First-principles data

When gamma-Si3N4 (Fd-3m) is calculated with LAK, the calculated bandgap energy is 4.42 eV. As measured, it has a band gap of 5.05 eV (γ, spinel, direct). When monoclinic Ir2B3 (C2/m) (-1.5% uniaxial strain along [001]) is calculated with DFT-PBE, the calculated bandgap energy is 0.00 eV. When orthorhombic Na2PtO3 (Fddd) (-3% biaxial strain in the (001) plane, other dimensions held) is calculated with HSE06@PBE, the calculated bandgap energy is 3.26 eV. We ran AM05 on LuAuGe (P63mc) (+0.75% uniaxial strain along [11-20]) and found that its calculated bandgap energy is 0.00 eV. We ran DFT-HSE06 on ScN (Fm-3m) (on the lattice of InN) and found that its calculated bandgap energy is 1.14 eV. Experimentally, unstrained ScN (Fm-3m) has a band gap of 0.9 eV. We ran HSE06@PBE on monoclinic Hg2CdTe3 (C2) (+1.2% biaxial strain in the (001) plane) and found that its calculated bandgap energy is 1.21 eV. We ran GW (G0W0 from PBE) on zinc-blende CdSe (F-43m) and found that its calculated bandgap energy is 1.12 eV. In the lab, it shows a band gap of 1.7 eV (zincblende, 300 K). We ran DFT-PBE on rhombohedral NaLiTaNbO6 (R3) (+1.2% biaxial strain in the (0001) plane) and found that its calculated bandgap energy is 3.18 eV. When trigonal BaAg2S2 (P-3m1) (-3% biaxial strain in the (10-10) plane) is calculated with DFT-PBE, the calculated bandgap energy is 0.99 eV. We ran DFT-PBEsol on a two-dimensional structure of Bi4S3Te3 (+3% uniaxial strain in its plane, at right angles to a shortest lattice vector, other dimensions held) and found that its calculated bandgap energy is 0.82 eV. When calcite-type InBO3 is calculated with DFT-PBE, the calculated bandgap energy is 2.48 eV. Experimentally, it has a band gap of 5.4 eV (powder). We ran revPBE on cubic PbZrO3 and found that its calculated bandgap energy is 2.34 eV. When rhombohedral MnSnO3 (R3c) (+2% biaxial strain in the (0001) plane) is calculated with DFT (LDA), the calculated bandgap energy is 0.00 eV. When rhombohedral GaAl3O6 (R3) is calculated with PBEsol+D3, the calculated bandgap energy is 4.79 eV. In the lab, GaAl3O6 (alloy, R-3c) shows a band gap of 7.88 eV (film, XPS energy-loss onset). When tetragonal AgScSe2 (P4/mmm) is calculated with rSCAN, the calculated bandgap energy is 0.00 eV. When spinel Y2MgSe4 is calculated with DFT-PBE, the calculated bandgap energy is 1.31 eV. We ran DFT-r2SCAN on tetragonal Sr2ZrHfO6 (P4/mmm) (on the lattice of Sr2ZrTiO6) and found that its calculated bandgap energy is 4.14 eV. We ran GW (G0W0 from PBE) on Mg4SeTe3 (P3m1) and found that its calculated bandgap energy is 3.15 eV. We ran DFT-PBE on scheelite-type YVO4 (I41/a) and found that its calculated bandgap energy is 2.74 eV. Measurements on YVO4 (zircon, I41/amd) find a band gap of 3.8 eV (single crystal, optical absorption and reflectance). We ran HSE06@PBE on orthorhombic Mg3Zn2S5 (Immm) (-3% uniaxial strain along [010], other dimensions held) and found that its calculated bandgap energy is 2.24 eV. When orthorhombic Mo2CoNi (Pmmm) is calculated with DFT-r2SCAN, the calculated bandgap energy is 0.00 eV. When monoclinic HfCl4 (P2/c) is calculated with DFT-PBE, the calculated bandgap energy is 3.96 eV. We ran DFT-PBE on rhombohedral SrTiO3 (R3m) and found that its calculated bandgap energy is 2.12 eV. In experiments on SrTiO3 (perovskite, Pm-3m), the band gap is 3.27 eV. When monoclinic Al2TaNbO8 (Cm) (+1% uniaxial strain along [100]) is calculated with DFT-PBE, the calculated bandgap energy is 3.06 eV. When rhombohedral Na2Li2OSe (R3m) (at 3 GPa) is calculated with HSE06@PBE, the calculated bandgap energy is 2.76 eV. When rhombohedral MgZn2O3 (R3) (at 5 GPa) is calculated with DFT (LDA), the calculated bandgap energy is 1.53 eV. When MgZn2O3 (alloy, P63mc) is measured, the band gap is 3.99 eV (film, optical transmission). When tetragonal SnSi5Ge6 (P-4m2) (+2.25% shear strain between [110] and [001]) is calculated with DFT-PBEsol (remark: doubtful: the gap is so narrow that the bands may be crossed or inverted), the calculated bandgap energy is 0.14 eV. We ran r2SCAN+D3(BJ) on anatase (TiO2) and found that its calculated bandgap energy is 2.52 eV. In the lab, TiO2 (I41/amd) shows a band gap of 3.2 eV (anatase). When α-BeCl2 (Ibam) is calculated with LDA (VWN), the calculated bandgap energy is 6.12 eV. When orthorhombic LaEuAl8 (Cmmm) is calculated with DFT-PBE, the calculated bandgap energy is 0.00 eV. We ran PBE+rVV10L on cubic Cd4TeO7 (F-43m) (on the lattice of Hg4TeO7) and found that its calculated bandgap energy is 0.00 eV. We ran HSE06@PBE on orthorhombic SiO2 (Imma) (+1.6% biaxial strain in the (100) plane, other dimensions held) and found that its calculated bandgap energy is 7.08 eV. Measurements on unstrained SiO2 (phase not stated) find a band gap of 8.95 eV.